Computed values

hybrid DFT (HSE06) run on zincite (ZnO), under biaxial strain of +2.4% in the (10-10) plane (remark: without LO-TO splitting) finished: top zone-centre optical mode = 534 cm-1; vs expt.: ZnO (P63mc): highest zone-centre phonon 552 cm⁻¹ (the silent B1 mode, at 10 K, by inelastic neutron scattering, on a single crystal)
SG4 run on LiAlI4 [#82] (remark: doubtful: it relaxed to a cell whose proportions differ from the given one's by over 8%; without LO-TO splitting) finished: top zone-centre optical mode = 338 cm-1